First-principles data

1. rock-salt RbF (Fm-3m, cubic): DFT (LDA) volume 20.3 Å³/atom; vs observed: volume 22.43 Å³/atom (diffraction)
2. TiSi (Cmmm, orthorhombic): DFT (LDA) (remark: without LO-TO splitting) top optical phonon 375 cm-1
3. In3Ga3S2Se4 (Cm, monoclinic): rev-vdW-DF2 mean electron mass 0.11 m_e
4. ordered Hf0.5Ti0.5S2 (P-4m2, tetragonal): r2SCAN+SOC hole mass (harmonic mean over directions) 0.344 m_e
5. rutile TiO2, biaxial ε∥ = -2.4%, (100) plane: DFT-PBEsol energy relative to the unstrained cell 11.99 meV/atom, mean in-plane stress, positive in tension -7.515 GPa
6. LaSc2Ga3N6 (P3m1, trigonal): DFT-PBEsol volume 11.3 Å³/atom
7. La2TiRuO6 (P4/mmm, tetragonal): DFT-PBEsol energy of formation -2.77 eV/atom
8. MgTe (Fm-3m), started as P3121: PBE+D3 bulk modulus 50 GPa
9. ordered Ge0.25Si0.75 (P3m1, trigonal), biaxial ε∥ = -2%, (10-10) plane: DFT (LDA) lattice constant c 6.222 Å, density 3.308 g/cm³, mean distance to the nearest neighbour 2.327 Å, shortest distance from Ge to its first shell of neighbours 2.342 Å, longest distance from Ge to its first shell of neighbours 2.360 Å, strain normal to the (10-10) plane 1.076 %
10. Hf2ZrS6 (C2/m, monoclinic): r2SCAN+D3(BJ)-ATM volume 22.7 Å³/atom
11. CdZnSSe (Cm), -1.5% biaxial strain in the (010) plane: DFT-PBE lattice constant a 15.04 Å, lattice constant b 4.164 Å, lattice constant c 9.697 Å, density 4.914 g/cm³, mean distance to the nearest neighbour 2.433 Å, shortest distance from Cd to its first shell of neighbours 2.538 Å
12. alpha-quartz SiO2 (P3221, trigonal), at 8 gigapascals: HSEsol theoretical band gap 8.19 eV; vs observed: SiO2 (hexagonal, P3121) at ambient pressure: band gap 8.9 eV (direct)
13. LaYO3 (P3m1, trigonal), biaxial ε∥ = +1.5%, (10-10) plane: DFT-r2SCAN volume 15.2 Å³/atom
14. Zn3Ga2O6 (R3m, rhombohedral), biaxial ε∥ = -1%, (0001) plane: MACE-MPA-0 (machine-learned potential) energy relative to the unstrained cell 2.099 meV/atom, mean in-plane stress, positive in tension -2.948 GPa
15. GaBNP (P-6m2, hexagonal), uniaxial strain ∥ [11-20]: +2.4%: PBEsol+D3 volume 14.9 Å³/atom
16. hexagonal-diamond Ge (P63/mmc), +1.2% biaxial strain in the (0001) plane: DFT-PBE (remark: without LO-TO splitting) top optical phonon 271 cm-1; vs observed: unstrained Ge (4-layer polytype, P63/mmc): highest zone-centre phonon 299 cm⁻¹ (powder, Raman)